Simulation summary

- alpha-TeI, 2D sheet, 2-layer-thick film: PBE0@PBE calculated smallest direct gap 2.057 eV [lab value: bulk TeI (P-1): band gap 1.1 eV (300 K, thermal activation)]
- SnO2 (P3221), (0001) surface, 8.5 Å film: PBE calculated smallest direct gap 1.789 eV [lab value: bulk SnO2 (P42/mnm): band gap 3.6 eV (300 K, optical)]
- GaAlN2 (R3m), (11-20) surface, 4.7 Å film: HSE06 calculated smallest direct gap 2.594 eV
- B2CSe (R3m): HSE06@PBE calculated smallest direct gap 3.942 eV
- BiSbSeTe2 (P2/m): HSE06 calculated smallest direct gap 0.546 eV
- (001) perovskite CaTiO3 surface (Pnma), 10.7 Å thick: HSE06 calculated smallest direct gap 4.312 eV [lab value: bulk CaTiO3 (orthorhombic perovskite, Pnma): smallest direct gap 3.5 eV (Gamma-Gamma, approximate)]
- (010) SnGeSTe surface (Cm), 8.4 Å thick: HSE06@PBE calculated smallest direct gap 1.475 eV
- (0001) ilmenite-type MgSnO3 surface, 14.1 Å thick: PBE calculated smallest direct gap 3.090 eV
- InI (Cmcm), 2D sheet, 2-layer-thick film: PBEsol calculated smallest direct gap 1.684 eV
- GeSi2N4 (P2_1/m): PBE calculated smallest direct gap 3.831 eV
- NaBaP (P-62m): PBE calculated smallest direct gap 0.813 eV
- SrCdZnAs2 (P3m1): PBE calculated smallest direct gap 0.194 eV
- BaLiTeF (P4/nmm), (100) surface, 8.9 Å film: PBE calculated smallest direct gap 1.968 eV
- marcasite-type OsP2 (Pnnm): revTPSS calculated smallest direct gap 1.199 eV
- In2Ga3PAs4 (R3m), (11-20) surface, 8.2 Å film: HSE06+D3(BJ) calculated smallest direct gap 1.869 eV
- ZrSiC2 (P63mc), (11-20) surface, 6.6 Å film: PBE calculated smallest direct gap 0.944 eV
- (110) chalcopyrite ZnSiP2 surface (I-42d), 5.7 Å thick: PBE calculated smallest direct gap 0.347 eV [lab value: bulk ZnSiP2 (I-42d): smallest direct gap 2.96 eV (300 K, electroreflectance)]
- (110) NaI surface (Fm-3m), 11.3 Å thick: PW91 calculated smallest direct gap 3.187 eV [lab value: bulk NaI (Fm-3m): band gap 5.9 eV (at an uncertain temperature)]
- (100) Ga5P2As3 surface (Imm2), 7.9 Å thick: HSE06@PBE calculated smallest direct gap 1.692 eV [lab value: bulk GaAs0.6P0.4 (alloy, F-43m): band gap 1.91 eV (300 K)]
- (110) zinc blende AlP surface, 11.6 Å thick: HSE06 calculated smallest direct gap 2.413 eV [lab value: bulk AlP (zincblende, F-43m): smallest direct gap 3.62 eV (300 K, excitonic gap, photoluminescence)]
- (11-20) CuPt-ordered InGaSb2 surface, 4.5 Å thick: PBE+D3(BJ) calculated smallest direct gap 1.312 eV [lab value: bulk Ga0.5In0.5Sb (alloy, F-43m): band gap 0.34 eV]
- (11-20) Y2CH2 surface (P-3m1), 7.3 Å thick: revPBE calculated smallest direct gap 0.218 eV
- (10-10) Zn2SSe surface (P6_3mc), 10.3 Å thick: HSEsol calculated smallest direct gap 2.337 eV
- (110) zinc blende CdS surface (F-43m), 18.5 Å thick: HSE06@PBE calculated smallest direct gap 2.267 eV [lab value: bulk CdS (cubic, F-43m): band gap 2.5 eV (298 K)]